DFT results

compound & symmetry & case & theory & result & experiment \\
\hline
cesium yttrium cadmium selenide (CsYCdSe$_{3}$) & Cmcm, No. 63 & - & r2SCAN & calculated E$_{gap}$ 2.69 eV & optical gap = 2.54 eV (for light along the 11.1 Å axis, at an unstated temperature, by optical absorption, on a single crystal) \\
Cs9Sb2I3 & P-3m1 & - & r²SCAN+rVV10 & calculated E$_{gap}$ 0.09 eV & - \\
SiC: 4H-SiC with 3 C, 1 P and 1 H added, and 1 Si removed, in charge state +1, structure b37409 & - & - & PBEsol & energy change from the start 1.88 eV & - \\
SrNi2Ge2 & I4/mmm & - & PBE & magnetization M 0.00 μ_B/atom & - \\
potassium bismuth oxide (K$_{7}$Bi$_{9}$O$_{24}$) & Pm, No. 6 & - & r2SCAN & magnetization M 0.00 μ_B/atom & - \\
Cu$_{2}$O:Sr ([Sr] = 10^16 cm⁻³, growth temperature 800 °C, anion share 0.25) & - & - & r²SCAN & log10 of the compensating charge density in e/cm³ 15.54 & - \\
intermetallic CaPdAl$_{2}$ & Cmcm, No. 63 & (010)-oriented surface & RPBE & RPBE-calculated nitrogen adsorption energy ΔE_N* -0.53 eV & - \\
lanthanum silver silicide (LaAgSi) & P$\bar{6}$2m, No. 189 & (11$\bar{2}$1)-oriented surface & PET-MAD (on structures that it relaxed, not DFT) & NH$_{3}$ dissociation barrier starting from the gas-phase molecule, with energies and relaxed structures from a machine-learned interatomic potential 0.00 eV; MLIP activation barrier E$_{a}$ for dissociation of adsorbed NH$_{3}$ at MLIP-optimized geometries 0.58 eV & - \\